Computed values

Q: What does PBEsol give for CoKCl$_{3}$(10-10) surface (space group P6$_{3}$/mmc, #194) (5.9 Å film)?
A: The work function is 4.59 eV.

Task: estimate the PET-OMAD-S (machine-learned potential) result for a neutral missing C atom in In$_{2}$Ni$_{4}$Ir$_{2}$C (space group P4/mmm, #123) (36-atom cell, from the pure elements).
Answer: formation energy 0.38 eV

Q: What does TM give for Al substituting for Cu in delafossite ScCuO2 (space group R-3m) (1 in 7) (remark: doubtful: it includes the strain energy of another functional's geometry)?
A: The substitution energy is -0.96 eV.

Task: estimate the PBEsol result for a Ga-for-S substitution (site 2 of 3) in V$_{5}$S$_{8}$ (space group C2/m, #12) (12.5% Ga).
Answer: lattice constant a 11.15 Å, lattice constant b 6.365 Å, lattice constant c 7.932 Å and change in volume per atom -0.812 %

Q: What does PBEsol give for La$_{8}$P$_{3}$NS$_{3}$ (space group R-3m, #166)?
A: The formation energy is -1.70 eV per atom.

Q: What does r²SCAN give for a neutral missing vanadium atom in PtCo$_{2}$V (space group P4/mmm, #123) (32-atom cell) (remark: doubtful)?
A: The density of states within about 0.4 eV of the Fermi level is 0.690 states/eV per atom, the spin polarisation near the Fermi level is -78.14 %, the net spin moment of the cell is 12.01 μB and the largest spin moment on one atom is 1.680 μB.

Q: What does PBEsol give for a freestanding sheet of ReWSe$_{3}$S (remark: doubtful: the cell and its end members may not have kept one structure)?
A: The energy of mixing from WReS4 and WReSe4 as such sheets is 10.01 meV/atom.

Q: What does r²SCAN give for Zr2PtSi2 (space group Immm)?
A: The lattice constant a is 3.797 Å, the lattice constant b is 5.393 Å, the lattice constant c is 8.267 Å, the density is 8.509 g/cm³, the mean distance to the nearest neighbour is 2.551 Å and the mean distance from Pt to its 4 nearest neighbours is 2.430 Å.

Q: What does MACE-MPA-0 (machine-learned potential) give for ordered Zr$_{2}$Al$_{0.5}$In$_{0.5}$ (space group Amm2, #38)?
A: The bulk modulus is 103 GPa.

Task: estimate the LDA result for a Sn-for-Al substitution (14-fold site) in Al$_{8}$Cu$_{4}$Ca (space group C2/m, #12) (1 in 16).
Answer: density of states within about 0.4 eV of the Fermi level 0.260 states/eV per atom

Task: estimate the r2SCAN+SOC result for a Mg-for-Zn substitution in ZnRh$_{3}$La$_{2}$P$_{4}$ (space group P-4m2, #115) (1 in 4).
Answer: substitution energy -0.58 eV

Q: What does r²SCAN give for AlWTi$_{2}$ (space group P4/mmm, #123)?
A: The lattice constant a is 3.250 Å, the lattice constant c is 6.099 Å, the density is 7.903 g/cm³, the mean distance to the nearest neighbour is 2.736 Å and the shortest distance between two atoms is 2.714 Å.

Q: What does TASK give for KH$_{2}$N(100) surface (space group P2$_{1}$2$_{1}$2, #18) (9.2 Å film) (remark: doubtful: the result may have an error that comes from the set-up or the analysis)?
A: The calculated band gap is 3.21 eV.

Q: What does PBEsol give for ScSr$_{2}$O$_{3}$Cl (space group P4/nmm, #129)?
A: The lowest optical phonon at the zone centre (negative if imaginary) is 50.24 cm⁻¹, the mean electronic relative permittivity is 3.923, the long-wavelength refractive index (mean over directions) is 1.981 and the birefringence (extraordinary less ordinary index) is -0.011.

Q: What does PET-MAD-S 1.6 (machine-learned potential) give for chalcopyrite SnZnAs$_{2}$ (space group I-42d, #122)?
A: The elastic constant C44 is 43.74 GPa, the Poisson's ratio (Hill average) is 0.261, the longitudinal speed of sound in a polycrystal is 4.298 km/s, the transverse speed of sound in a polycrystal is 2.443 km/s and the elastic Debye temperature is 275.4 K.
Experimentally, it has a transverse speed of sound of 2.49 km/s and a Debye temperature of 270 K (from elastic constants).

Q: What does r²SCAN give for the (001) surface of Ti4Pd4Zn (space group I4/mmm) (7.6 Å film)?
A: The mean distance to the nearest neighbour is 2.661 Å, the distance between the film's outermost nuclei is 5.719 Å and the shortest distance between two atoms is 2.631 Å.

Task: estimate the vdW-DF-C09 result for a Ti-for-Au substitution in Au$_{2}$Nb (space group P6/mmm, #191) (1 in 18) (remark: doubtful: it includes the strain energy of another functional's geometry).
Answer: substitution energy 0.41 eV

Task: estimate the r2SCAN+D3(BJ) result for a neutral missing In atom (site 3 of 3) in Ga$_{4}$In$_{3}$P$_{6}$As (space group Cm, #8) (28-atom cell) (remark: doubtful: the moment doesn't fit the electron count, so bands are partly filled on this k-mesh).
Answer: net spin moment of the cell 1.865 μB and largest spin moment on one atom 0.434 μB

Task: estimate the HSEsol result for TiLiSi$_{2}$O$_{6}$ pyroxene (remark: doubtful: the result may owe much to the strain of another method's geometry).
Answer: calculated band gap 2.13 eV

Q: What does HSE06 give for a neutral missing Cu atom in SnCdCu$_{2}$S$_{3}$Se (space group Cm, #8) (32-atom cell)?
A: The calculated widest gap near the Fermi level is 1.190 eV and the calculated gap between filled and empty levels is 0.000 eV.

Q: What does HSE12 give for a sheet of HfSTe (space group P2/m) (1 layer)?
A: The calculated smallest direct gap is 0.293 eV.

Task: estimate the HSE06 result for a Sb-for-P substitution in monazite-type BiPO$_{4}$ (1 in 4).
Answer: calculated widest gap near the Fermi level 4.400 eV and calculated gap between filled and empty levels 4.400 eV
Experimentally, undoped BiPO4 (P21/c) has a band gap of 3.87 eV (powder, diffuse reflectance).

Q: What does r²SCAN give for a neutral Ti vacancy in TiNbCo4Ag2 (space group P-4m2) (32-atom cell, from the pure elements) (remark: doubtful)?
A: The formation energy is 2.02 eV.

Task: estimate the r²SCAN result for AlPt$_{4}$Sc$_{2}$Ge(010) surface (space group Amm2, #38) (7.0 Å film).
Answer: density of states within about 0.2 eV of the Fermi level 0.409 states/eV per atom

Task: estimate the LDA result for Al$_{2}$In(11-20) surface (space group P-3m1, #164) (6.0 Å film).
Answer: surface energy 0.67 J/m²

Q: What does HSE06 give for a Ge-for-Al substitution (9-fold site) in Al$_{16}$Rh$_{7}$Ti$_{6}$ (space group Fm-3m, #225) (1 in 16)?
A: The density of states within about 0.4 eV of the Fermi level is 0.336 states/eV per atom.

Task: estimate the PBEsol result for a neutral Y-on-I antisite (site 3 of 5) in Y6CoI10 (space group P-1) (34-atom cell, from the pure elements).
Answer: formation energy 4.07 eV

Q: What does r²SCAN give for a (110) film of RuPt3 (about 10 Å thick ({100} on the underlying cubic axes), with Au for the outermost Pt)?
A: The density of states within about 0.2 eV of the Fermi level is 0.864 states/eV per atom, the spin polarisation near the Fermi level is 10.00 % and the largest spin moment on one atom is 1.832 μB.

Task: estimate the r2SCAN+SOC result for the (110) surface of MgScPtAu (space group F-43m) (9.2 Å film).
Answer: work function 3.94 eV

Task: estimate the vdW-DF-cx result for Mo$_{2}$C (space group P-31m, #162) (remark: doubtful: it includes the strain energy of another functional's geometry).
Answer: formation energy -0.19 eV per atom
In experiments on Mo2C (phase not stated), the formation enthalpy is -10.9 kcal/mol, or -0.158 eV/atom (298 K).

Q: What does PET-OMat-S (machine-learned potential) give for a Si-for-Sb substitution (next to 4 Ga) in ordered Ga$_{0.6}$Al$_{0.4}$P$_{0.6}$Sb$_{0.4}$ (space group R3m, #160) (1 in 8)?
A: The substitution energy is 0.26 eV.

Task: estimate the SOGGA result for CaPb2Te3 (space group P-3m1).
Answer: hole mass (harmonic mean over directions) 0.175 m_e